AsSbSe3 in #160 by HSE06 (remark: doubtful: the step to a band edge, which was taken from another method's bands, may not hold here) => calculated band gap 0.36 eV
Ga5PAs4 in #160 by HSE03 => calculated band gap 1.39 eV [measured: Ga5PAs4 (alloy, F-43m): band gap 1.62 eV (300 K)]
dicesium trisulfide in #36, lattice fixed to that of Cs2Se3 by PBE0@PBE => calculated band gap 3.18 eV
LaLuTi2O6 in #121 by HSE06 => calculated band gap 0.00 eV
berlinite aluminium orthophosphate in #152, (0001) plane strained biaxially by -2% by PBE => calculated band gap 5.64 eV [measured: unstrained AlPO4 (phase not stated): optical gap 8.1 eV]
HfSn2SiO8 in Pmmm, +1% biaxial strain in the (001) plane by PBEsol => calculated band gap 1.43 eV
Ga3ScO6 in #146 by PBE => calculated band gap 3.08 eV
lead zirconate titanate 50/50 in #99 by PBE => calculated band gap 1.81 eV